Simulation summary

We ran DFT (PBEsol) on Zn2SiGeN4 (Pc) and found that its hole mass (harmonic mean over directions) is 1.054 m_e, its shear modulus (Hill average) is 107.8 GPa, its Young's modulus (Hill average) is 272.8 GPa, its highest zone-centre vibration of the computed cell is 859.2 cm⁻¹, its energy of mixing from ZnSiN2 and ZnGeN2 in the Pna21 structure is 2.484 meV/atom and its Poisson's ratio (Hill average) is 0.266. We ran HSE06 hybrid DFT on MgTaIr2 (Pmmm) (remark: without LO-TO splitting) and found that its highest zone-center phonon is 359 cm⁻¹. When Ta3AsP2 (P-6m2) is calculated with HSE06 hybrid DFT, the volume is 16.1 Å³ per atom. When CaMg2Te3 (Immm) is calculated with MS-B86bl, the formation energy is -1.11 eV per atom. When SnSe (tin selenide) (P21/m) (at 1.5 GPa) is calculated with DFT (PBEsol), the lowest optical phonon at the zone centre (negative if imaginary) is 38.30 cm⁻¹. We ran PET-OMat-S (machine-learned potential) on Hf2FeCoAl8 (I4/mmm) and found that its elastic constant C44 is 108.6 GPa, its Poisson's ratio (Hill average) is 0.278, its longitudinal speed of sound in a polycrystal is 5.623 km/s, its transverse speed of sound in a polycrystal is 3.118 km/s and its elastic Debye temperature is 415.7 K. We ran HSE12s on Pd3Zn (I4/mmm) (remark: without LO-TO splitting) and found that its highest zone-center phonon is 213 cm⁻¹. We ran MACE-MPA-0 (machine-learned potential) on SrInN (P4/nmm) and found that its elastic constant C44 is 34.71 GPa, its Poisson's ratio (Hill average) is 0.250, its longitudinal speed of sound in a polycrystal is 4.050 km/s, its transverse speed of sound in a polycrystal is 2.340 km/s and its elastic Debye temperature is 279.0 K. We ran DFT (PBEsol) on ordered Sc0.6Ga0.2Al0.2N (R3m) (+3% uniaxial strain along [0001], other dimensions held) and found that its energy relative to the unstrained cell is 10.91 meV/atom and its uniaxial stress, positive in tension is 8.913 GPa. When MgMnO3 (R-3) is calculated with r2SCAN meta-GGA (remark: not the ground state), the largest spin moment on one atom is 2.654 μB. When it is measured, the ordered moment is 2.527 μB (for Mn, 3 K, powder neutron diffraction). We ran r²SCAN+rVV10 on Na5InO4 (P2/m) and found that its calculated band gap is 2.01 eV. We ran vdW-DF-cx on Sr2Zn3Ge (R-3m) (remark: doubtful: it includes the strain energy of another functional's geometry) and found that its formation energy is -0.31 eV per atom. We ran HLE17 on KZnSb (P63/mmc) and found that its calculated band gap is 0.76 eV. We ran rMS-RPBEl on TiHg (P4/nmm) and found that its calculated band gap is 0.00 eV. When NbAs (niobium arsenide) (I41md) is calculated with DFT (PBEsol), the bulk modulus is 178 GPa. In the lab, it shows a bulk modulus of 180 GPa (tetragonal, high-pressure XRD). We ran BLYP+U+D3(BJ) on CuAg2C3N3SeS2 (Cm) and found that its calculated band gap is 2.16 eV. When Al2B3N5 (I-4m2) is calculated with r2SCAN meta-GGA, the lowest optical phonon at the zone centre (negative if imaginary) is 223.7 cm⁻¹, the mean electronic relative permittivity is 4.510, the long-wavelength refractive index (mean over directions) is 2.124 and the birefringence (extraordinary less ordinary index) is -0.017. We ran r2SCAN meta-GGA on RbInGeBr6 (P312) and found that its formation energy is -1.21 eV per atom. When Hf2ReS3Te3 (P3m1) is calculated with vdW-DF3-opt2, the density of states within about 0.2 eV of the Fermi level is 0.448 states/eV per atom. When tetragonal yttrium dicarbide (I4/mmm) (-2% biaxial strain in the (001) plane) is calculated with DFT (PBEsol), the volume is 13.0 Å³ per atom. Experiment gives unstrained YC2 (I4/mmm) a volume of 13.95 Å³/atom (diffraction). When Mg3Ni4Pd2Sb3 (Imm2) is calculated with BLYP, the density of states within about 0.4 eV of the Fermi level is 0.514 states/eV per atom and the energy of mixing from MgPd2Sb and MgNi2Sb in the Fm-3m structure is 18.68 meV/atom. When NbO (niobium monoxide) (Pm-3m) is calculated with DFT (PBEsol), the density of states within about 0.2 eV of the Fermi level is 0.373 states/eV per atom, the Drude plasma energy (mean over directions) is 5.558 eV and the resistivity times mean free path, ρλ (mean over directions) is 10.02 10⁻¹⁶ Ω m². When NaSbS2 (sodium antimony disulfide) (R3m) is calculated with DFT (PBEsol), the formation energy is -0.65 eV per atom. We ran r²SCAN+D4 on ordered In0.25Al0.75Sb (Pmm2) and found that its lowest optical phonon at the zone centre (negative if imaginary) is 47.93 cm⁻¹, its mean electronic relative permittivity is 11.01 and its long-wavelength refractive index (mean over directions) is 3.318. We ran r2SCAN meta-GGA on Sr2CaPd3Si6 (C2/m) and found that its lowest optical phonon at the zone centre (negative if imaginary) is 69.19 cm⁻¹. When Zr7Cr (Cmmm) is calculated with MS1, the density of states within about 0.2 eV of the Fermi level is 1.248 states/eV per atom. When YRuPdSi2 (I-4m2) is calculated with r²SCAN+SOC, the density of states within about 0.2 eV of the Fermi level is 0.430 states/eV per atom. We ran DFT (PBEsol) on CdLaSn (P63/mmc) and found that its volume is 26.7 Å³ per atom. We ran EAM (force field) on Zr2PdAl3 (R-3m) (+1.5% uniaxial strain along [1-100]) (remark: doubtful: it relaxed to a cell whose proportions differ from the given one's by over 8%) and found that its energy relative to the unstrained cell is 1.160 meV/atom and its uniaxial stress, positive in tension is 1.323 GPa. When Mg3ZnSeTe3 (Cm) (+0.75% biaxial strain in the (100) plane) is calculated with HSE06 hybrid DFT, the calculated band gap is 2.49 eV. We ran r2SCAN meta-GGA on CaYTeSe (R3m) and found that its volume is 27.5 Å³ per atom. When ordered CaBr3.5Cl0.5 (P1) is calculated with optB88-vdW, the formation energy is -1.62 eV per atom.